{"compound": "LaAgOSe", "space_group": "P4/nmm, #129", "method": "DFT (r2SCAN)", "Debye characteristic temperature from elastic data [K]": 277.8}
{"compound": "Mn2CuIn3", "space_group": "P4/mmm", "method": "MACE-MPA-0 (machine-learned potential)", "E_form [eV/atom]": 0.2}
{"compound": "SrMg2V2O8", "space_group": "R3m", "method": "RPA@r²SCAN", "E_form [eV/atom]": -2.6}
{"compound": "SrCuO2", "space_group": "Cmcm", "system": "+1.12% shear strain between [001] and [100]", "method": "DFT (LDA)", "mean density of states in a window of roughly ±0.2 eV centred on EF [states/eV per atom]": 0.170}
{"compound": "V6SnGe", "space_group": "Pm-3", "method": "hybrid DFT (HSE06)", "remark": "without LO-TO splitting", "highest phonon wavenumber at q = 0 (without LO–TO splitting) [cm^-1]": 285}
{"compound": "LiMnAu4Zn2", "space_group": "P4/mmm, #123", "method": "PET-OMat-S (machine-learned potential)", "remark": "not the ground state", "G_VRH [GPa]": 17.86, "modulus of elasticity (Hill average) [GPa]": 50.46, "elastic constant C11 [GPa]": 152.3, "elastic constant C12 [GPa]": 40.11, "elastic constant C13 [GPa]": 94.01, "elastic constant C33 [GPa]": 106.2}
{"compound": "C6H8FNO2", "space_group": "P41, #76", "method": "HSE06+D3", "a-axis lattice constant [Å]": 6.550, "c lattice constant [Å]": 13.94, "density [g/cm³]": 1.612, "average nearest-neighbour interatomic distance [Å]": 1.133, "measured": "a = 6.596, c = 13.975 Å (150 K, diffraction)"}
{"compound": "Co2PdPt4", "space_group": "I4mm, #107", "system": "lattice parameters set to Co2PdNi4 values", "method": "hybrid DFT (HSE06)", "calculated band-gap energy [eV]": 0.0}
{"compound": "BiTeF", "space_group": "P3m1", "method": "r²SCANh", "strong optical absorption onset E_onset at 10 μm⁻¹ [eV]": 2.600, "optical reflectivity at a wavelength of 589 nm [%]": 33.34, "real refractive index (589 nm)": 3.727, "extinction coefficient k at 589 nm": 0.142, "real refractive index (193 nm)": 0.735, "extinction coefficient k at 193 nm": 2.260}
{"compound": "Hf4MnCu", "space_group": "P4/mmm, #123", "system": "+1% strain along [100], no Poisson relaxation", "method": "DFT-PBEsol", "spin polarisation of the electronic states near the Fermi level [%]": -20.93, "uniaxial stress σ (positive in tension) [GPa]": 2.156}
{"compound": "Fe2Ru9Ag", "space_group": "P4/mmm, #123", "method": "rMS-RPBEl", "remark": "doubtful: it includes the strain energy of another functional's geometry", "E_form [eV/atom]": 0.3}
{"compound": "Ni3Cd", "space_group": "I4/mmm, #139", "method": "DFT-PBEsol", "elastic constant C12 [GPa]": 160.1, "elastic constant C13 [GPa]": 153.9, "elastic constant C33 [GPa]": 218.9, "elastic constant C44 [GPa]": 79.61, "maximum site-projected spin moment [Bohr magnetons]": 0.368, "isotropic Poisson ratio (VRH)": 0.365}
{"compound": "BaCaSn2O6", "space_group": "P4/mmm, #123", "method": "DD-r²SCANH", "calculated direct band gap [eV]": 4.174}
{"compound": "ZnTiF6", "space_group": "Fm-3m", "method": "PET-MAD-S 1.6 (machine-learned potential)", "G_VRH [GPa]": 35.80, "modulus of elasticity (Hill average) [GPa]": 94.74, "elastic constant C11 [GPa]": 198.2, "elastic constant C12 [GPa]": 34.85, "elastic constant C44 [GPa]": 19.06, "isotropic Poisson ratio (VRH)": 0.323}
{"compound": "C15H10O2", "space_group": "P-1, #2", "method": "HSE06+D3", "a-axis lattice constant [Å]": 3.864, "unit cell dimension b [Å]": 9.314, "c lattice constant [Å]": 14.73, "density [g/cm³]": 1.435, "average nearest-neighbour interatomic distance [Å]": 1.147, "shortest C nearest-neighbour distance [Å]": 1.079, "measured": "a = 3.89, b = 9.384, c = 14.852 Å (single crystal, 296 K, single-crystal X-ray diffraction, on the paper's own axes)"}
{"compound": "InGa6P7", "space_group": "I-4m2", "system": "+1% biaxial strain in the (110) plane", "method": "PET-OMat-S (machine-learned potential)", "strain energy per atom [meV/atom]": 1.558, "mean in-plane stress σ∥ (positive = tensile) [GPa]": 1.166}
{"compound": "Mo3Ge", "space_group": "P63/mmc", "method": "DFT-PBEsol", "mean density of states in a window of roughly ±0.2 eV centred on EF [states/eV per atom]": 0.667}
{"compound": "LaCaPO", "space_group": "R-3m, #166", "method": "mBEEF", "remark": "doubtful: it includes the strain energy of another functional's geometry", "E_form [eV/atom]": -2.3}
{"compound": "dichromium triselenide", "space_group": "P-31c, #163", "system": "biaxial ε∥ = +1%, (0001) plane", "method": "DFT (r2SCAN)", "net spin moment [μ_B/atom]": 1.2}
{"compound": "ScV2B6", "space_group": "P63/mmc, #194", "method": "PET-OMat-S (machine-learned potential)", "E_form [eV/atom]": -0.8}
{"compound": "In4GaP3As2", "space_group": "Imm2", "method": "hybrid DFT (HSE06)", "calculated direct band gap [eV]": 0.956, "median optical transition energy [eV]": 4.619}
{"compound": "Ta2VFe3", "space_group": "R-3m, #166", "system": "+4.5% equibiaxial strain in (0001), other strain components zero", "method": "DFT-PBEsol", "net spin moment [μ_B/atom]": 0.4}
{"compound": "MgLa2FeO6", "space_group": "C2/m, #12", "system": "under 4 GPa", "method": "DFT (r2SCAN)", "remark": "doubtful: the cells may be in different spin or electronic states, so their differences needn't come from the stated change", "maximum site-projected spin moment [Bohr magnetons]": 1.803}
{"compound": "chalcopyrite CdSnAs2", "space_group": "I-42d", "method": "hybrid DFT (HSE06)", "calculated direct band gap [eV]": 0.214, "measured": "band gap = 0.26 eV"}
{"compound": "ω-titanium", "system": "shear strain of +1.2% between the [11-20] and [1-100] directions", "method": "DFT (LDA)", "mean density of states in a window of roughly ±0.2 eV centred on EF [states/eV per atom]": 1.013, "mean Fermi speed [10⁵ m/s]": 2.383, "strain energy per atom [meV/atom]": 0.425, "tangential stress [GPa]": 0.690}
{"compound": "Fe3Ni5", "space_group": "R-3m, #166", "method": "DFT-PBEsol", "calculated band-gap energy [eV]": 0.0}
{"compound": "D03 triiron silicide", "system": "-4.5% strain along [111], no Poisson relaxation", "method": "DFT-PBEsol", "remark": "doubtful", "strain energy per atom [meV/atom]": 34.83}
{"compound": "chalcopyrite zinc germanium arsenide", "system": "+0.8% uniaxial strain parallel to [100]", "method": "DFT (r2SCAN)", "average volume per atom [Å^3/atom]": 23, "measured": "unstrained ZnGeAs2 (I-42d): volume = 22.40 Å³/atom (diffraction)"}
{"compound": "molybdenum dioxide", "space_group": "Pbcn, #60", "method": "DFT (LDA)", "calculated band-gap energy [eV]": 0.0}
{"compound": "Co2Pt2Ni3Al7", "space_group": "P4/mmm, #123", "method": "DFT (r2SCAN)", "E_form [eV/atom]": -0.7}
{"compound": "V3SnC", "space_group": "Cmcm, #63", "method": "DFT-PBEsol", "average volume per atom [Å^3/atom]": 13}
{"compound": "Cs2CuMnI5Cl", "space_group": "Fmm2, #42", "system": "120° spin spiral", "method": "DFT (r2SCAN)", "maximum site-projected spin moment [Bohr magnetons]": 3.935, "ΔE vs. the calculation with initially parallel spins [meV per Mn atom]": 12.00}